* monoclinic TiSnS<sub>4</sub> in P2/m, No. 10, two-dimensional structure, 3L: vdW-DF (remark: doubtful) work function 6.57 eV
* hexagonal Co<sub>3</sub>Si in P6<sub>3</sub>/mmc, No. 194, (0001) slab, 5.9-Å-thick slab: optB88-vdW work function 5.18 eV
* C11b NbSi2 in I4/mmm, (001) surface, 4.1 Å film: DFT (PBEsol) work function 4.38 eV [lab value: NbSi2 (P6222): work function 4.18 eV (298 K)]
* orthorhombic V<sub>2</sub>WGe<sub>6</sub> in C222, No. 21, (001) slab, 13.3-Å-thick slab: DFT (PBE) work function 4.36 eV
* Sc<sub>2</sub>SeTe<sub>2</sub>, neutral Te vacancy in a sheet, 35 atoms per supercell: DFT (PBE) (remark: doubtful) work function 4.67 eV
* FeCo<sub>3</sub>, thin film exposing the (001) face, parent-cubic {111} orientation, with a thickness of about 8 Å: vdW-DF-cx work function 4.92 eV
* trigonal MnCo<sub>2</sub> in P-3m1, No. 164, (0001) slab, 11.8-Å-thick slab: WC (remark: doubtful) work function 4.69 eV
* trigonal FeCoNi in P3m1, No. 156, (11-20) slab, 6.3-Å-thick slab: PW91 work function 3.99 eV
* L10 MgIn, (110) slab, 13.7-Å-thick slab: DFT-LDA work function 4.19 eV
* TaS2 in R-3m, sheet, 1 layer: r2SCAN+rVV10 work function 5.12 eV [lab value: TaS2 (P63/mmc): work function 5.6 eV]
* hexagonal ScZn<sub>3</sub> in P6<sub>3</sub>/mmc, No. 194, (0001) slab, 6.5-Å-thick slab: DFT (PBEsol) work function 3.86 eV
* HfZr, thin film exposing the (11-20) face, thickness ~8 Å, Ga replacing the outermost Hf atoms: DFT (PBEsol) work function 3.60 eV
* HfSTe, two-dimensional structure: DFT (PBEsol) (remark: doubtful) work function 4.77 eV
* orthorhombic Cu<sub>2</sub>NiSn in Cmcm, No. 63, (001) slab, 6.5-Å-thick slab: DFT (r2SCAN) work function 4.59 eV
* monoclinic YSc<sub>2</sub>In<sub>2</sub>N<sub>5</sub> in C2/m, No. 12, (100) slab, 9.4-Å-thick slab: DFT (PBEsol) work function 5.10 eV
* orthorhombic WMo<sub>4</sub> in Fmmm, No. 69, (010) slab, 4.4-Å-thick slab: DFT (PBE) work function 4.63 eV
* rock-salt scandium nitride in Fm-3m, No. 225, (001) slab, 15.7-Å-thick slab: DFT (PBE) work function 3.56 eV
* CuAu-type NaBi, (110) slab, 4.8-Å-thick slab: DFT (PBEsol) work function 2.92 eV
* orthorhombic SbVTe<sub>4</sub> in Pmn2<sub>1</sub>, No. 31, (100) slab, 5.4-Å-thick slab: DFT (PBE) work function 4.56 eV
* PdNiSeTe in P3m1, (11-20) surface, 7.9 Å film: DFT-LDA work function 5.05 eV
* trigonal HfMoCN in P3m1, No. 156, (11-20) slab, 4.4-Å-thick slab: DFT-LDA work function 4.10 eV
* hexagonal close-packed zinc, (11-20) slab, 9.2-Å-thick slab: DFT (PBE) work function 4.20 eV [lab value: Zn (P63/mmc): work function 4.24 eV (average of many determinations)]
* CdI2-type iron(II) bromide in P-3m1, No. 164, two-dimensional structure, 5L: DFT (PBE) work function 5.10 eV
* tetragonal CaPd<sub>2</sub>As<sub>2</sub> in I4/mmm, No. 139, (100) slab, 8.6-Å-thick slab: DFT-LDA work function 4.41 eV
* lithium bismuthide, thin film exposing the (0001) face, thickness ~8 Å, Ag replacing the outermost Li atoms: DFT (r2SCAN) work function 3.22 eV
* damiaoite (PtIn<sub>2</sub>), (111) slab, 11.2-Å-thick slab: revPBE work function 3.82 eV
* hexagonal tungsten disilicide in P6<sub>4</sub>22, No. 181, (0001) slab, 11.1-Å-thick slab: rev-vdW-DF2 work function 4.60 eV [lab value: WSi2 (I4/mmm): work function 4.7 eV (approximate mid-value of reported values)]
* PtNiGe2 in Pmn21, (100) surface, 5.3 Å film: DFT-LDA work function 4.84 eV
* hexagonal BaTaS<sub>3</sub> in P6<sub>3</sub>/mmc, No. 194, (10-10) slab, 11.8-Å-thick slab: DFT (PBE) work function 2.86 eV
* hcp Co in P63/mmc, (10-10) surface, 13.0 Å film: DFT (PBEsol) work function 3.85 eV [lab value: Co (P63/mmc): work function 5 eV (UPS)]
* tetragonal Ti<sub>4</sub>CN in I-4m2, No. 119, (100) slab, 8.3-Å-thick slab: DFT (PBEsol) work function 3.55 eV
* W2AlN in P63/mmc, (10-10) surface, 7.4 Å film: DFT (r2SCAN) work function 4.18 eV